Calculated properties

Task: estimate the LDA result for wurtzite BeO (No. 186) (remark: without LO-TO splitting).
Answer: highest optical phonon frequency at Γ 895 cm⁻¹
In experiments on BeO (P63mc), the highest zone-centre phonon is 1097 cm⁻¹ (bromellite, Raman).

Task: estimate the rev-vdW-DF2 result for double perovskite TiMgLa2O6.
Answer: cell length a 5.558 Å, lattice parameter b 5.601 Å, c-axis length 9.622 Å and angle between the a and c axes 125.19 deg
In the lab, it shows a = 5.564 Å (powder XRD, on the paper's own axes).

Task: estimate the PET-MAD (a learned potential that was trained on r2SCAN), at its own relaxed structure and not DFT's result for orthorhombic YF3.
Answer: formation energy from the elements -4.51 eV/atom
Experiment gives it a formation enthalpy of -1718 kJ/mol (298.15 K, calorimetry).

Q: What does HSE06+D3 give for Bi3O4Cl (No. 15)?
A: The cell length a is 19.017 Å, the lattice parameter b is 5.610 Å, the c-axis length is 5.647 Å and the angle between the a and c axes is 105.89 deg.

Task: estimate the r2SCAN+D4 result for cubic perovskite TaKO3.
Answer: orientation-averaged shear modulus G 136 GPa, E (polycrystalline average) 337 GPa, ν (polycrystalline) 0.234, single-crystal elastic constant C11 468 GPa, single-crystal elastic constant C12 82.8 GPa and single-crystal elastic constant C13 82.8 GPa
In the lab, TaKO3 (Pm-3m) shows a shear modulus of 124 GPa, a Young's modulus of 316 GPa, a Poisson's ratio of 0.27, a C11 of 393.6 GPa and a C12 of 103 GPa (cubic, single crystal, 298 K).

Q: What does AM05 give for Al4BaSe7 (No. 7)?
A: The calculated lowest direct bandgap is 2.58 eV.

Task: estimate the r2SCAN result for cubic MnTlCl3.
Answer: mean atomic volume 25.0 Å³ per atom

Q: What does revPBE+D3 give for GdAl2 (Fd-3m)?
A: The bulk modulus K is 84 GPa.
Measurements on GdAl2 (Fd-3m) find a bulk modulus of 80 GPa.